DFT results

1. LiNbO3-type FeScO<sub>3</sub>: HSE06 magnetic moment 0.00 Bohr magnetons per atom
2. HfTiMn<sub>3</sub>SiH<sub>3</sub> (space group P6<sub>3</sub>mc, no. 186): GGA-PBEsol magnetic moment 0.00 Bohr magnetons per atom
3. copper iron oxide CuFeO<sub>2</sub> (space group R-3, no. 148): r2SCAN+U magnetic moment 0.00 Bohr magnetons per atom; vs expt.: CuFeO2 (delafossite, rhombohedral, R-3m): saturation moment per atom 1.25 μB (powder, in a saturating field, 8 K, pulsed-field magnetization)
4. yttrium niobium fluoride YNbF<sub>6</sub> (space group R-3m, no. 166): r²SCAN magnetic moment 0.00 Bohr magnetons per atom
5. TeO (space group P2<sub>1</sub>2<sub>1</sub>2<sub>1</sub>, no. 19): r2SCAN+rVV10 magnetic moment 0.00 Bohr magnetons per atom
6. NiCuAg<sub>3</sub> intermetallic (space group P-3, no. 147): r²SCAN (remark: the magnetic order is undecided) magnetic moment 0.13 Bohr magnetons per atom
7. thallium magnesium osmium oxide TlMg<sub>2</sub>OsO<sub>6</sub> (space group P-1, no. 2): HSE06 magnetic moment 0.00 Bohr magnetons per atom
8. barium yttrium oxide Ba<sub>5</sub>YO<sub>6</sub> (space group C2/m, no. 12): r²SCAN magnetic moment 0.00 Bohr magnetons per atom